| Crystal | Symmetry | Case | Functional | Remark | Result | experiment |
|---|---|---|---|---|---|---|
| intermetallic Na2Au (101) surface | I4/mcm | 6.5 Å film | PBEsol | - | electron work function 2.7 eV | - |
| Sr2HfSnO6 | I4/m | (100) surface, 8.5 Å film | RPBE | - | ionization potential (IP) 5.5 eV | - |
| γ-InSe | R3m | sheet, 2 layers | PBE+D3(BJ) | - | cleavage energy 0.3 J/m^2 | - |
| ordered In0.5Al0.5P0.75As0.25 | Amm2 | neutral As antisite on the Al site (As_Al) (next to 4 P), 32-atom cell | PBE | - | mean radial displacement of the defect's first coordination shell (positive outward) 0.135 angstrom; maximum atomic displacement in the host lattice 0.165 angstrom | - |
| cobalt nickel silicide (CoNiSi4) | C2/m | - | PBEsol | - | average volume per atom 13 Å^3/atom | - |
| chromium silicon tritelluride | R-3 | isolated sheet, 1 layer | PBE+D3(BJ) | - | cleavage energy 0.4 J/m^2 | - |
| Y2Al3In3N8 | R-3m | - | PW91 | - | me* 0.38 m₀ | - |
| ordered Zr0.5Ti0.5O2 (100) surface | Pmma | 7.8 Å film | PBE | doubtful: it includes the strain energy of another functional's geometry | surface energy 0.6 J/m^2 | - |
| ordered Cd0.5Hg0.5Te (11-20) surface | R3m | 7.1 Å film | rSCAN | doubtful: it includes the strain energy of another functional's geometry | surface energy 0.2 J/m^2 | - |
| Al2AsBi (11-20) surface | R3m | 8.4 Å film | r2SCAN | - | ionization potential (IP) 4.9 eV | - |
| karrooite (magnesium dititanate) | Cmcm | (001) surface plane, 9.9 Å film | LDA | - | avg. NN distance rNN 1.830 angstrom; separation of the film's two opposite outermost atomic planes 8.842 angstrom; shortest interatomic distance 1.674 angstrom | - |
| orthorhombic stannous sulfide (110) surface | Pnma | 7.6 Å film | HSEsol | - | computed min. direct gap 1.600 eV | bulk SnS (alpha-SnS, orthorhombic Pnma): smallest direct gap = 1.39 eV (single crystal, 27 K, spectroscopic ellipsometry) |